DFT results

Measurements on Si (Fd-3m) find a volume of 20.02 Å³/atom (298 K, diffraction). When elemental silicon-I is calculated with r²SCAN, the mean atomic volume is 20.1 Å3/atom. We ran r²SCAN on HfAl₂SrO₆ in I4̄2m and found that its harmonic average of the effective mass of holes over crystal directions is 1.009 m_0. We ran GGA-PBE on ordered SrZr₀.₅Hf₀.₅O₃ in P4/mmm and found that its D_calc is 6.254 g cm⁻³, its mean distance to the closest neighbouring atom is 2.245 Å, its unit-cell parameter a is 5.879 Å, its c-axis lattice parameter is 4.156 Å and its average Hf-site bond length (6 nearest neighbors) is 2.072 Å. As measured, InTe (tetragonal TlSe-type, I4/mcm) has a band gap of 0.4 eV (77 K, scanning tunnelling spectroscopy). We ran HSE06@PBE on InTe in R3m and found that its theoretical E_g^dir is 0.666 eV. When GaB₂N₂P in P3m1 (under 12 GPa) is calculated with GGA-PBEsol, the unit-cell parameter a is 2.949 Å, the c-axis lattice parameter is 7.316 Å, the D_calc is 4.529 g cm⁻³, the mean distance to the closest neighbouring atom is 1.719 Å, the shortest bond length from N to its first coordination sphere is 1.538 Å and the longest N–neighbour distance in the first coordination sphere is 1.924 Å. We ran GGA-PBEsol on Ni₄Pt₄CoFe₃ in Pmm2 (remark: doubtful: it includes the strain energy of another functional's geometry) and found that its formation energy from the elements is -0.13 eV/atom. We ran vdW-DF-C09 on ordered WS₀.₅Se₁.₅ in P3m1 (uniaxial [11̄00] strain of -1.5%) and found that its mean atomic volume is 19.3 Å3/atom. We ran GGA-PBEsol on Zn₂SnMgO₄ in Pm and found that its D_calc is 5.241 g cm⁻³, its mean distance to the closest neighbouring atom is 1.996 Å, its unit-cell parameter a is 5.470 Å, its lattice parameter b is 3.326 Å, its c-axis lattice parameter is 5.897 Å and its β (conventional cell) is 94.06 deg. When CdZnSn2O6 in R3 (+2.25% uniaxial strain along [0001]) is calculated with PBE+D3(BJ), the theoretical band-gap energy is 1.32 eV. When ordered Hf₀.₅Ti₀.₅NbO₄ in I4̄2m is calculated with GGA-PBEsol (remark: doubtful), the maximum local spin moment is 0.703 μ_B. We ran HSE06@PBE on Li2SrSiO4 in P3121 and found that its theoretical band-gap energy is 6.48 eV. When Ni₆Ge₂P in P6̄2m (+1% (0001) biaxial strain) is calculated with DFT-LDA, the density of states within about 0.2 eV of the Fermi energy is 0.215 states/eV per atom, the energy difference ΔE with respect to the unstrained lattice is 1.094 meV atom⁻¹ and the average in-plane stress (σ_xx + σ_yy)/2 (tensile > 0) is 1.252 GPa. When GaMnY in P4/nmm is calculated with GGA-PBEsol (remark: without LO-TO splitting), the highest phonon wavenumber at q = 0 (without LO–TO splitting) is 241 1/cm. We ran GGA-PBE on ordered Ga₀.₅Al₀.₅N in P3m1 and found that its theoretical band-gap energy is 2.84 eV. We ran DFT-LDA on ZnSiN2 in R3m and found that its D_calc is 4.932 g cm⁻³, its mean distance to the closest neighbouring atom is 1.769 Å, its unit-cell parameter a is 3.039 Å, its c-axis lattice parameter is 15.34 Å and its average Si-site bond length (4 nearest neighbors) is 1.810 Å. When an atomically thin sheet of ReNbS₄ (under an in-plane biaxial strain of +4.8%) is calculated with GGA-PBE, the wavenumber of the lowest-lying optical phonon at the Brillouin zone centre (negative if imaginary) is 133.1 1/cm.